[hybrid DFT (HSE06)] yttrium(III) sulfide [No. 70], (001) biaxial strain, ε = +1%: theoretical energy band gap = 2.76 eV [measured: unstrained Y2S3 (monoclinic, P21/m): band gap 2.58 eV]
[r2SCANh] strontium nitride hydride [No. 227], at the lattice parameters of Sr2NF: theoretical energy band gap = 2.54 eV
[hybrid DFT (HSE06)] CuHgGe2P3As [P1] (remark: doubtful: it includes the strain energy of another functional's geometry): formation enthalpy = 0.01 eV/atom
[DFT (PBEsol)] Cs2BaIrO4 [No. 119] (remark: not the ground state; doubtful: a reported test of magnetic order or of stability may not show what is said of it): theoretical energy band gap = 0.33 eV
[DFT (PBEsol)] Ti3TaCd2C2 [No. 156], at the lattice parameters of Ti3TaIn2C2: theoretical energy band gap = 0.00 eV
[PET-OMat-S (machine-learned potential)] PdAu2Sn4 [R-3m]: bulk modulus K = 75 GPa
[MACE-MPA-0 (machine-learned potential)] CaSbAsO6 [No. 149]: Hill-averaged shear modulus GH = 56.80 GPa, polycrystalline Young's modulus (Hill) = 145.2 GPa, elastic stiffness c11 = 255.9 GPa, elastic stiffness c12 = 111.7 GPa, elastic stiffness c13 = 48.66 GPa, elastic stiffness c33 = 131.2 GPa
[DFT (PBEsol)] CoNi5Si6 [Pmm2]: volume = 11.2 Å³/atom
[DFT-LDA] cobalt monoboride [No. 62], (100) biaxial strain, ε = +1.5%: DOS near EF (about ±0.2 eV) = 0.191 states/eV per atom
[DFT-LDA] fcc argon [No. 225], under an applied pressure of 2 GPa (remark: doubtful): reciprocal of the direction-averaged inverse hole effective mass = 1.454 m₀
[DFT (PBEsol)] WCo7 [No. 225], (001) biaxial strain, ε = +2%: DOS near EF (about ±0.2 eV) = 1.017 states/eV per atom, spin polarisation in the vicinity of the Fermi level = -50.87 %, largest single-site spin moment (m_max) = 1.831 μ_B, MAE (positive for easy axis) = -0.059 meV per atom, MAE per unit volume (positive for easy-axis anisotropy) = -0.856 MJ/m³, orbital part of the moment on the most strongly magnetic element = 0.050 μ_B
[DFT (PBEsol)] CdZn7S7Se [No. 156]: lowest photon energy hν with α ≥ 10 μm⁻¹ = 3.071 eV, optical reflectivity at a wavelength of 589 nm = 22.96 %, index of refraction at 589 nm = 2.833, 589 nm extinction coefficient = 0.135, index of refraction at 193 nm = 2.226, 193 nm extinction coefficient = 2.194
[vdW-DF] C26H12S8 [P-1] (remark: doubtful): effective mass of electrons = 3.14 m₀
[DFT (PBEsol)] Sn5C3Si2 [No. 44]: formation enthalpy = 0.92 eV/atom
[DFT (PBEsol)] UNi5 [No. 216]: lowest optical-branch frequency at the BZ center (negative for an imaginary mode) = 90.62 1/cm
[DFT (r2SCAN)] K5H4Cl [No. 166]: lowest photon energy hν with α ≥ 10 μm⁻¹ = 4.156 eV, optical reflectivity at a wavelength of 589 nm = 6.072 %, index of refraction at 589 nm = 1.654, 589 nm extinction coefficient = 0.000, index of refraction at 193 nm = 1.036, 193 nm extinction coefficient = 0.598
[DFT (PBEsol)] lanthanum vanadate [No. 88]: bulk modulus K = 136 GPa [measured: LaVO4 (P21/c): bulk modulus 99 GPa (equation of state)]
[SCAN] PbCdSn2Te4 [No. 139] (remark: doubtful: it includes the strain energy of another functional's geometry): formation enthalpy = -0.29 eV/atom
[DFT (r2SCAN)] GeSi7 [Cm], -1.6% biaxial strain in the (010) plane: reciprocal of the direction-averaged inverse hole effective mass = 0.228 m₀, elastic strain energy = 7.308 meV per atom, average in-plane stress (σxx + σyy)/2 (tensile > 0) = -3.606 GPa
[hybrid DFT (HSE06)] LuScGa2O6 [No. 147]: theoretical Eg (direct) = 4.534 eV
[hybrid DFT (HSE06)] PbCl2-type cadmium(II) fluoride, (010) biaxial strain, ε = +2%: theoretical Eg (direct) = 4.944 eV, elastic strain energy = 3.772 meV per atom, average in-plane stress (σxx + σyy)/2 (tensile > 0) = 2.618 GPa [measured: unstrained CdF2 (Fm-3m): smallest direct gap 8.4 eV]
[hybrid DFT (HSE06)] MgGa2SnN4 [No. 25], uniaxial strain ∥ [010]: -1.2%: theoretical Eg (direct) = 1.777 eV, elastic strain energy = 1.273 meV per atom, uniaxial stress (tension positive) = -2.690 GPa
[HSEsol] ScHSSe [No. 36], biaxially strained by +3% in the (010) plane, cell otherwise fixed: theoretical Eg (direct) = 2.453 eV, median energy of optical transitions = 5.959 eV
[DFT-LDA] xenon difluoride [No. 139]: lowest optical-branch frequency at the BZ center (negative for an imaginary mode) = 128.3 1/cm
[r2SCAN+D3(BJ)] C26H10N4Se4 [P-1], on the lattice of C26H10N4S4 (remark: doubtful): reciprocal of the direction-averaged inverse hole effective mass = 1.530 m₀
[DFT (r2SCAN)] Pb2MgZnSe4 [No. 6]: volume = 30.9 Å³/atom
[MACE-MPA-0 (machine-learned potential)] Mg2Al2MnS6 [C2/m]: Hill-averaged shear modulus GH = 42.02 GPa, polycrystalline Young's modulus (Hill) = 103.9 GPa, VRH Poisson's ratio = 0.237, longitudinal sound speed in the polycrystalline material = 6.458 km s⁻¹, shear sound speed (polycrystalline) = 3.794 km s⁻¹, elastic Debye temperature θD = 476.9 K
[DFT-LDA] ZrTiSe2Te2 [No. 164]: DOS near EF (about ±0.2 eV) = 0.514 states/eV per atom
[MGGAC] V2PdSi2 [P4/mbm], -2.25% biaxial strain in the (001) plane: DOS near EF (about ±0.2 eV) = 0.834 states/eV per atom
[rev-vdW-DF2] germanium tetrahydride [No. 15] (remark: doubtful): length of lattice vector a = 6.796 angstrom, b = 8.233 angstrom
[MS0] Nb2MoReSe8 [No. 156]: theoretical energy band gap = 0.00 eV
[DFT (r2SCAN)] TiCo4Ge3 [No. 139], (001) biaxial strain, ε = -1.2%: DOS near EF (about ±0.2 eV) = 0.282 states/eV per atom, spin polarisation in the vicinity of the Fermi level = 78.32 %, largest single-site spin moment (m_max) = 1.049 μ_B